Computed values

sylvanite AgAuTe4 by LDA (remark: without LO-TO splitting) => highest-frequency Γ mode without LO–TO splitting 171 1/cm [lab value: highest zone-centre phonon 158 cm⁻¹ (300 K, polarized Raman)]
tetragonal terbium phosphate by BLYP (remark: without LO-TO splitting) => highest-frequency Γ mode without LO–TO splitting 984 1/cm [lab value: highest zone-centre phonon 1048 cm⁻¹ (295 K, micro-Raman)]
sodium trititanate [P21/m] by PBE+D3 (remark: without LO-TO splitting) => highest-frequency Γ mode without LO–TO splitting 891 1/cm
brucite magnesium hydroxide by r2SCAN+rVV10 (remark: without LO-TO splitting) => highest-frequency Γ mode without LO–TO splitting 3823 1/cm [lab value: highest zone-centre phonon 3698 cm⁻¹ (brucite, powder, FTIR)]